DFT (LDA) gives the (001) Ni3Sn2Sb2 surface (C2/m) (10.1 Å film) a mean density of states in a window of roughly ±0.2 eV centred on EF of 0.536 states/eV per atom.
MACE-MPA-0 (machine-learned potential) gives PdTe2 (Pa-3) a cell volume per atom of 25.1 Å³ per atom. In the lab, PdTe2 (P-3m1) shows a volume of 23.90 Å³/atom (113 K, diffraction).
GFN1-xTB (tight binding) predicts that HfGeSi4N8 (R3m) has an aggregate shear-wave velocity VS of 4.902 km/s and a θD from elastic constants of 758.1 K.
r²SCAN+SOC predicts that the (100) surface of Al3N2As (Imm2) (4.9 Å film) has a conduction band minimum below the vacuum level of 3.95 eV.
optB88-vdW gives a neutral N vacancy (VN) (next to 6 Zr) in TiZr2N3 (P-3m1) (24-atom cell, from the pure elements) (remark: doubtful: it includes the strain energy of another functional's geometry) a formation energy of 3.76 eV.
DFT-PBE predicts that Y2O3 (R-3c) has an a of 5.792 Å, a unit cell dimension c of 15.15 Å, a D_calc of 5.110 g/cm3, a mean nearest-neighbour (NN) spacing of 2.240 Å and a shortest interatomic distance of 2.240 Å. Experiment gives Y2O3 (Ia-3) a density of 5050 kg/m³ (298 K, theoretical or single-crystal density).
DFT-PBE predicts that ordered Al0.5Ga0.5P (P-4m2) has a static εr of 11.6.
r²SCAN+rVV10 predicts that ordered WTe1.5S0.5 (Cm) has an enthalpy of formation of -0.28 eV/atom.
DFT (LDA) gives BO2N (Pmm2) a calculated minimum direct band gap of 0.252 eV.
PBEsol+D3(BJ) gives ordered In0.5Ga0.5Se0.5Te0.5 (R3m) (remark: doubtful: it includes the strain energy of another functional's geometry) an enthalpy of formation of -0.28 eV/atom.
r²SCAN+rVV10 gives a sheet of LiBiCl2Br2 (Cmmm) (2 layers) an E_vac − E_VBM of 7.03 eV.
DFT-PBEsol predicts that γ-LiAlO2 has an average ε∞ of 2.780, a direction-averaged n(0) of 1.667 and a Δn (ne − no) of -0.020. When it is measured, the refractive index is 1.6014 (γ, single crystal, at 633 nm, along c).
DFT-r2SCAN predicts that Pd3PtTe4 (P-3m1) (remark: doubtful: it includes the strain energy of another functional's geometry) has an enthalpy of formation of -0.31 eV/atom.
PBE+D3(BJ) predicts that a neutral H interstitial (H_i) in ordered Nb0.5Ta0.5MoS4 (P-6m2) (36-atom cell) has a maximum host-atom displacement Δr_max of 0.036 Å.
DFT-PBE gives the (010) Sn2Sb2SeTe4 surface (Cm) (6.1 Å film) a conduction band minimum below the vacuum level of 3.74 eV.
DFT-PBE gives the (11-20) ordered SnSe0.5Te0.5 surface (R-3m) (10.8 Å film) (remark: doubtful: it includes the strain energy of another functional's geometry) a surface energy per unit area of 0.31 J/m².
DFT-r2SCAN predicts that a substitutional Mn impurity at the Ni site (MnNi) (next to 4 Ge, 4 Pd and 2 Si) in ordered PdNiSi0.5Ge1.5 (Pm) (under +3% of biaxial strain in the (001) plane (on the ordered crystal's own axes), 12.5% Mn) has a mean density of states in a window of roughly ±0.4 eV centred on EF of 0.303 states/eV per atom, a spin polarization P close to the Fermi level of -9.01 %, a cell spin magnetic moment of 2.587 μ_B and a max. atomic spin moment ms of 2.784 μ_B.
PET-OMat-S (machine-learned potential) predicts that the (001) surface of B20 RuGe (P213) (9.7 Å film) has a surface energy per unit area of 1.63 J/m².
DFT (LDA) gives the (100) surface of orthorhombic ZnGeN2 (Pna21) (13.5 Å film) a mean nearest-neighbour (NN) spacing of 1.851 Å, a slab thickness between the outermost nuclei of 11.92 Å and a shortest interatomic distance of 1.757 Å.
DFT-PBEsol predicts that a substitutional C impurity at the N site (CN) (next to 3 Al and 1 In) in ordered In0.5Al0.5N (Cm) (under +1% of biaxial strain in the (10-10) plane (on the ordered crystal's own axes), 1 in 16) has a substitutional energy of 3.92 eV.
PET-OMat-S (machine-learned potential) gives Hg2ZnTe3 (Imm2) a cell volume per atom of 34.3 Å³ per atom.
DFT-PBE predicts that W3S4Se2 (Cm) has a calculated minimum direct band gap of 1.228 eV.
DFT-PBEsol gives PbSn4SeTe4 (I4/mmm) a modulus of rigidity (Hill average) of 27.75 GPa, a modulus of elasticity (Hill average) of 69.83 GPa, a single-crystal elastic constant C11 of 83.64 GPa, a single-crystal elastic constant C12 of 56.00 GPa and a single-crystal elastic constant C13 of 5.36 GPa.
SevenNet-0 (machine-learned potential) predicts that KRbHfCl6 (F-43m) has a cell volume per atom of 30.4 Å³ per atom.